HSE06 run on Ni5GaSb (P4/mmm) finished: calculated band gap E_g = 0.0 eV
HSE06 run on orthorhombic ZrPtGe (Pnma) finished: calculated band gap E_g = 0.0 eV
r2SCAN run on orthorhombic MgPt6Zn5 (Immm) finished: calculated band gap E_g = 0.0 eV
HSE06 run on monoclinic SrGe2F6 (C2/c) finished: calculated band gap E_g = 5.3 eV
HSE06 run on Cs2AgI (Cmcm) finished: calculated band gap E_g = 0.0 eV
r2SCAN run on orthorhombic Sr2Zn5Ga (Cmcm) finished: calculated band gap E_g = 0.0 eV
HSE06 run on AuO (P21/c) finished: calculated band gap E_g = 1.0 eV
r2SCAN run on cubic strontium yttrium tantalate (Fm-3m) finished: calculated band gap E_g = 4.1 eV [experiment: Sr2YTaO6 (P21/c): band gap = 4.7 eV (powder, diffuse reflectance)]
HSE06 run on Ra2UO2(PO4)2 (C2/m) finished: calculated band gap E_g = 4.2 eV
HSE06 run on rhombohedral Co3FeS8 (R-3) finished: calculated band gap E_g = 0.0 eV
HSE06 run on hexagonal BaCaS2 (P6_3/mmc) finished: calculated band gap E_g = 3.0 eV
r2SCAN run on Hf2Pt9Sb (P4/mmm) finished: calculated band gap E_g = 0.0 eV
HSE06 run on triclinic C12H13Cl3N4O (P-1) finished: calculated band gap E_g = 2.6 eV
HSE06 run on orthorhombic NaCu3F6 (Cmmm) finished: calculated band gap E_g = 0.0 eV
HSE06 run on orthorhombic Ni2Pt5Si (Pbam) finished: calculated band gap E_g = 0.0 eV
HSE06 run on triclinic Na2AlSi3O8(OH) (P-1) finished: calculated band gap E_g = 6.5 eV
HSE06 run on monoclinic In2MoO4(TeO3)2 (P2_1/c) finished: calculated band gap E_g = 3.9 eV
r2SCAN run on triclinic Sn2Si2O7 (P-1) finished: calculated band gap E_g = 3.3 eV
HSE06 run on LaSe2F (P-1) finished: calculated band gap E_g = 1.8 eV
HSE06 run on monoclinic Rb2RhO4 (C2/m) finished: calculated band gap E_g = 1.6 eV
r2SCAN run on tetragonal V6FeCo (P4/mmm) finished: calculated band gap E_g = 0.0 eV
HSE06 run on tetragonal SrCaMnTiO6 (P4mm) finished: calculated band gap E_g = 1.8 eV
r2SCAN+rVV10 run on cubic CsRb3I4 (Pm-3m) finished: calculated band gap E_g = 4.3 eV
r2SCAN+rVV10 run on orthorhombic BaAlAs2 (Immm) finished: calculated band gap E_g = 0.0 eV
HSE06 run on orthorhombic MnSbSe2Br (Pnma) finished: calculated band gap E_g = 2.1 eV
HSE06 run on monoclinic RbK2AcF6 (C2/m) finished: calculated band gap E_g = 7.4 eV
r2SCAN run on CePd2P2 (I4/mmm) finished: calculated band gap E_g = 0.0 eV
r2SCAN run on monoclinic SrCa2MoO6 (P2_1/c) finished: calculated band gap E_g = 2.7 eV
HSE06 run on La3GaSi3 (Imm2) finished: calculated band gap E_g = 0.0 eV
r2SCAN run on La4Ni (I4/m) finished: calculated band gap E_g = 0.0 eV
r2SCAN run on monoclinic CaY2RhO6 (P2_1/c) finished: calculated band gap E_g = 0.1 eV
HSE06 run on PdTi2S6 (P-1) finished: calculated band gap E_g = 1.1 eV